At the HSEsol level, Ni2AuCuIn8 (space group P422, tetragonal) (shear strain of +2.25% between the [001] and [110] directions) shows a calculated bandgap energy of 0.00 eV.
According to DFT (r2SCAN), YCo (space group Cmcm, orthorhombic) (ε_[100] = -3%, uniaxial) has a calculated bandgap energy of 0.00 eV.
According to DFT (r2SCAN), AgAu2Fe4 (space group Cmmm, orthorhombic) has a calculated bandgap energy of 0.00 eV.
According to vdW-DF-C09, C18H14N2S4 (space group P2_1/c, monoclinic) (+1% equibiaxial strain in (100)) has a calculated bandgap energy of 2.30 eV.
According to SCAN, LiBGeS4 (space group I-4, tetragonal) (ordered I-4 structure with 100% unlike-atom pairs) has a calculated bandgap energy of 2.97 eV.
At the LAK level, K2AlInSb2 (space group Cm, monoclinic) shows a calculated bandgap energy of 0.61 eV.
According to rMGGAC, Pt3Se (space group Cmcm, orthorhombic) has a calculated bandgap energy of 0.00 eV.
According to HISS+SOC, K2Ga3 (space group I4/mmm, tetragonal) has a calculated bandgap energy of 0.84 eV.
At the MN15 level, Te2SeSO8 (space group Cm, monoclinic) (ε_[010] = +1%, uniaxial) shows a calculated bandgap energy of 5.94 eV.
At the HSEsol level, Ru2SiGe (space group P2_1, monoclinic) (lattice parameters set to Fe2SiGe values) shows a calculated bandgap energy of 0.59 eV. Experiment gives unstrained RuSi0.5Ge0.5 (alloy, P213) a band gap of 0.2 eV (electrical transport).
According to DD-r²SCANH+SOC, C5Cl3BrOS (space group P2_1/c, monoclinic) has a calculated bandgap energy of 5.42 eV.
At the r²SCAN+D3(BJ) level, CSe (space group Pnma) shows a calculated bandgap energy of 2.66 eV.
At the DFT (PBEsol) level, Ti4Mo3 (space group C2/m, monoclinic) (-3% equibiaxial strain in (100)) shows a calculated bandgap energy of 0.00 eV.
At the DD-r²SCANH level, Ge3Si3N8 (space group R3, rhombohedral) shows a calculated bandgap energy of 5.21 eV.
According to DFT (r2SCAN), NbRuSi (space group P-62m, hexagonal) has a calculated bandgap energy of 0.00 eV. Experimentally, NbRuSi (TiFeSi type, oI36, Ima2) has a band gap of 0 eV (a metal, no gap).
At the HSE06+D3 level, C2H6Cl5SeTa (space group Cmc21) (+2% biaxial strain in the (001) plane, other dimensions held) shows a calculated bandgap energy of 3.35 eV.
At the DFT (PBEsol) level, BaEu2Cu6Al3 (space group C2/m, monoclinic) (+2.4% equibiaxial strain in (010)) shows a calculated bandgap energy of 0.00 eV.
According to hybrid DFT (HSE06), Sc4SeS2 (space group R-3m) has a calculated bandgap energy of 0.00 eV.
According to hybrid DFT (HSE06), MoTlO4 (space group Cmmm, orthorhombic) (remark: doubtful) has a calculated bandgap energy of 1.10 eV.
According to rSCAN, Ca2GeS3 (space group C2/c, monoclinic) has a calculated bandgap energy of 2.50 eV.
According to hybrid DFT (HSE06), AlGa3Sn4Se4 (space group Pm, monoclinic) has a calculated bandgap energy of 0.00 eV.
At the evGW@r²SCAN level, Tl2RbAsF6 (space group Fm-3m, cubic) shows a calculated bandgap energy of 5.10 eV.
According to hybrid DFT (HSE06), a sheet of Bi2O2ClBr (+2% biaxial strain in its plane) has a calculated bandgap energy of 3.31 eV.
According to DFT (r2SCAN), Zr5Al3 (space group I4/mcm, tetragonal) (ε_[001] = -0.75%, uniaxial) has a calculated bandgap energy of 0.00 eV.